Simulation summary

ThSF2 in Pmmn
functional: PBEsol
hole effective mass (harmonic mean over directions): 0.573 mₑ
Hill shear modulus: 48.82 GPa
Young's modulus (Voigt–Reuss–Hill average): 129.8 GPa
Voigt-Reuss-Hill Poisson ratio ν_VRH: 0.329
polycrystalline P-wave velocity: 4.916 km s⁻¹

Ga1 In3 Mg12 Zn2 in P-6, #174, under biaxial strain of +3% in the (10-10) plane
functional: rMS-RPBEl
DOS near E_F (about ±0.4 eV): 0.396 states/eV per atom

Ni7 W1 in P-6m2, #187
functional: r2SCAN
c44: 70.43 GPa
Voigt-Reuss-Hill Poisson ratio ν_VRH: 0.333
polycrystalline P-wave velocity: 5.778 km s⁻¹
v_t (polycrystal): 2.892 km s⁻¹
θ_D from elastic constants: 434.0 K

ZrAuSb in Pnma
functional: PBEsol
mean atomic volume: 21 Å³ per atom

ZnCdGe2P2As2 in C2
functional: B1WC
calculated direct band gap: 1.276 eV

TaSi2 in Pnma, on the lattice of MoSi2
functional: LDA
DOS near E_F (about ±0.4 eV): 0.483 states/eV per atom

SrNiGe2 in Cmcm, -2.4% biaxial strain in the (010) plane
functional: r2SCAN
lattice parameter along the a axis: 4.300 Å
lattice parameter b: 17.53 Å
c lattice constant: 4.078 Å
ρ: 6.301 g cm⁻³
average distance from each atom to its closest neighbor: 2.587 Å
minimum first-shell coordination distance d_min of Ge: 2.381 Å
measured: SrNiGe2 (Cmcm): a = 4.429, b = 17.42, c = 4.2 Å (single crystal, single-crystal X-ray diffraction, on the paper's own axes)

BaAl4O7 in C2/c
functional: HSE06
calculated band gap E_g: 5.4 eV

B2 cobalt monosilicide, under biaxial strain of -3% in the (001) plane
functional: PBEsol
magnetic moment per atom: 0.2 Bohr magnetons per atom

Zr5Mo in Cmmm, at 16 GPa
functional: TASK
DOS near E_F (about ±0.2 eV): 1.031 states/eV per atom

Al4 Co1 Cu2 Pt1 in P4mm, #99
functional: r2SCAN
remark: doubtful: it relaxed to a cell whose proportions differ from the given one's by over 8%
polycrystalline P-wave velocity: 5.523 km s⁻¹
v_t (polycrystal): 2.778 km s⁻¹
θ_D from elastic constants: 394.9 K

O7 Sr1 Ti3 in P21/m, #11
functional: r2SCAN
m_e*: 1.71 mₑ